MACE-MPA-0 (machine-learned potential) predicts that Be₂CaAs₂ [P-3m1] has a V/N of 18.1 Å^3/atom. DFT (LDA) gives CdI2-type SnSe₂ (under uniaxial strain of +1% in the [1-100] direction) a V/N of 24.8 Å^3/atom. As measured, unstrained SnSe2 (P-3m1) has a volume of 25.64 Å³/atom (diffraction). DFT-PBEsol gives In₄AsN₃ [P-43m] (under uniaxial strain of +1.5% in the [001] direction) a V/N of 18.3 Å^3/atom. DFT (LDA) predicts that Zn₂MgO₃ [P3m1] has a V/N of 11.5 Å^3/atom. PET-OMat-S (machine-learned potential) gives CoMnB₂ [Amm2] a V/N of 8.0 Å^3/atom. DFT-PBEsol gives Cd₅Pd₅Sr₂ [P-6m2] a V/N of 20.8 Å^3/atom. DFT-PBE predicts that Mg5STe4 [R3m] has a V/N of 32.0 Å^3/atom. MACE-MPA-0 (machine-learned potential) gives CoNi3Si4 [R3] (-1.5% biaxial strain in the (0001) plane) a V/N of 10.9 Å^3/atom. SevenNet-l3i5 (machine-learned potential) gives Ge5OSe4 [I4/mmm] a V/N of 21.7 Å^3/atom. DFT-PBEsol predicts that Ge₃SeTe₂ [C2/m] (at a pressure of 2 GPa) has a V/N of 23.4 Å^3/atom. PET-OMat-S (machine-learned potential) predicts that TiNiLa₂O₆ [P4/mmm] (at a pressure of 6 GPa) has a V/N of 11.8 Å^3/atom. DFT (LDA) gives ScHF₂ [P4/mmm] a V/N of 15.2 Å^3/atom. DFT-PBEsol predicts that Ga₃AlO₆ [Cm] has a V/N of 10.5 Å^3/atom. DFT-r2SCAN predicts that GaAlAs₂ [P4/mmm] has a V/N of 18.6 Å^3/atom. DFT-PBEsol gives Al₄PAs₂Sb [Pm] (under uniaxial strain of +2.4% in the [001] direction) a V/N of 24.0 Å^3/atom. DFT-PBE gives cubic ReK₂Br₆ (remark: not the ground state) a V/N of 33.5 Å^3/atom. Experiment gives it a volume of 31.65 Å³/atom (diffraction). DFT-r2SCAN gives Al₅BN₃P₃ [Cm] (at a pressure of 12 GPa) a V/N of 12.0 Å^3/atom. MACE-MPA-0+D3(BJ) (machine-learned potential) predicts that Sc3GaN4 [R-3m] (-3.6% biaxial strain in the (0001) plane) has a V/N of 10.1 Å^3/atom. SevenNet-0 (machine-learned potential) gives FeNi [R-3m] (biaxial ε_∥ = +1%, (0001) plane) a V/N of 11.4 Å^3/atom. In experiments on unstrained FeNi (P4/mmm), the volume is 11.49 Å³/atom (diffraction). DFT-r2SCAN predicts that CuZrSi₂ [P4/nmm] has a V/N of 15.5 Å^3/atom. rigid-ion Morse (force field) predicts that SnSi3O8 [R3m] has a V/N of 19.6 Å^3/atom. MS2 predicts that Cu3Au-type Cu₃Pt has a V/N of 12.3 Å^3/atom. PET-MAD-S 1.6 (machine-learned potential) predicts that Mo₅W₃ [P2/m] has a V/N of 15.9 Å^3/atom. DFT (LDA) predicts that Ca₃SO₆ [P2₁/m] has a V/N of 12.9 Å^3/atom. DFT-PBE gives Na2PtO6 [R-3] a V/N of 11.9 Å^3/atom. PET-OMat-S (machine-learned potential) predicts that SnZnSb₂ [P-4m2] has a V/N of 32.8 Å^3/atom. PET-OMat-S (machine-learned potential) predicts that SnAgLi₂ [Fm-3m] has a V/N of 17.4 Å^3/atom. When it is measured, the volume is 17.68 Å³/atom (diffraction). SevenNet-0 (machine-learned potential) predicts that AlGaSb₂ [R3m] has a V/N of 30.2 Å^3/atom. DFT-PBE gives Mg2Fe2AuGa7 [C2/c] a V/N of 17.6 Å^3/atom. DFT-PBE gives CuPt-ordered InGaAs₂ a V/N of 26.7 Å^3/atom. DFT-PBEsol predicts that SnSi3C2Ge2 [Amm2] (at 1.5 GPa) has a V/N of 16.1 Å^3/atom. DFT (LDA) predicts that ScYB₂O₆ [R-3] has a V/N of 10.5 Å^3/atom.